At the B3PW91 level, Al₄BNP₄ (No. 160) shows a calculated band gap of 1.73 eV.
At the r2SCAN0+SOC level, Al₂Ga₂B₃P₇ (No. 119) (in the Ga₂Al₂B₃As₇ lattice) shows a calculated band gap of 2.51 eV.
At the HISS level, Cd₃Mg₂S₂Se₃ (No. 160) shows a calculated band gap of 2.44 eV.
At the r2SCAN+SOC level, Al₃CoTa₂ (No. 166) shows a calculated band gap of 0.00 eV.
According to HSE12s+SOC, RbTlS (R3m) has a calculated band gap of 2.00 eV.
At the RS-DDH level, strontium orthogermanate (Sr₂GeO₄) (No. 139) ((001) biaxial strain, ε = -1%) shows a calculated band gap of 5.56 eV.
According to GW (G₀W₀@HSE06), Al₂BP₃ (No. 156) (ε = +3% along [0001], all other strain components zero) has a calculated band gap of 1.94 eV.
According to AM05, Ru₃Mn₃Nb₂TaTi₃ (No. 35) has a calculated band gap of 0.00 eV.
At the HISS level, Mg₂PbSeTe₂ (No. 8) shows a calculated band gap of 2.09 eV.
According to PBEsol0, Sn2Pb3Se2Te3 (R3m) (-0.8% uniaxial strain along [1-100]) has a calculated band gap of 0.82 eV.
According to HSE06, vacancy-ordered double perovskite rubidium hexachlorostannate has a calculated band gap of 3.89 eV. In experiments on Rb2SnCl6 (Fm-3m), the optical gap is 4.42 eV (powder, diffuse reflectance).
At the HISS level, YKSTe (No. 160) shows a calculated band gap of 2.34 eV.
According to HISS, NbTi2C2 (R-3m) has a calculated band gap of 0.00 eV.
According to HISS, NbTiP₂ (No. 164) (in the TiWP₂ lattice) has a calculated band gap of 0.00 eV.
According to rMS-RPBEl, Sc2Cu2GeSn (P3m1) has a calculated band gap of 0.00 eV.
At the vdW-DF2 level, AgZnCaBa (No. 38) shows a calculated band gap of 0.00 eV.
At the HSE06 level, ZB indium phosphide (+1.8% shear, axes [001] and [110]) shows a calculated band gap of 1.30 eV. Measurements on InP (F-43m) find a band gap of 1.3 eV (p-type).
At the rev-vdW-DF2 level, Cu₂S₃ (No. 43) shows a calculated band gap of 0.50 eV.
At the HSE06 level, cubic cadmium peroxide ((110) biaxial strain, ε = -1.2%) shows a calculated band gap of 3.07 eV.
According to N12, Mg2TiO4 (C2/m) has a calculated band gap of 2.57 eV.
According to r2SCAN, Zn₂PdNiAs₂ (No. 115) (under uniaxial strain of -1.5% in the [100] direction) has a calculated band gap of 0.00 eV.
At the PBEsol level, AgPd₃ (No. 139) shows a calculated band gap of 0.00 eV.
At the HSE06 level, calcium orthogermanate (Ca₂GeO₄) (No. 40) shows a calculated band gap of 5.28 eV.
According to HSE06, rock salt lanthanum monoxide (No. 225) ((001) biaxial strain, ε = -1.5%) has a calculated band gap of 0.00 eV. Experimentally, unstrained LaO (NaCl type, Fm-3m) has a band gap of 0 eV (metallic, no gap).
At the HSE06 level, Sn₂AuSrSi (No. 107) shows a calculated band gap of 0.00 eV.
According to CAM-B3LYP, calcium selenate (CaSeO₄) (No. 31) has a calculated band gap of 9.06 eV.
At the HISS level, BiNbO4 (Cmc21) shows a calculated band gap of 4.33 eV. In experiments on BiNbO4 (phase not stated), the band gap is 2.6 eV.
According to rev-vdW-DF2, Mn₄Mg₄Si₃Ge (No. 107) (under uniaxial strain of +1% in the [110] direction) (remark: not the ground state) has a calculated band gap of 0.00 eV.
At the HSE06 level, AlCuPtIr (No. 216) shows a calculated band gap of 0.00 eV.
At the GW (G₀W₀@r2SCAN) level, Ba₄Te₃O (No. 221) shows a calculated band gap of 1.48 eV.
According to WC, In₅AlCa (No. 123) has a calculated band gap of 0.00 eV.
According to HSE06, NiSe (P42/mmc) (remark: doubtful) has a calculated band gap of 0.38 eV.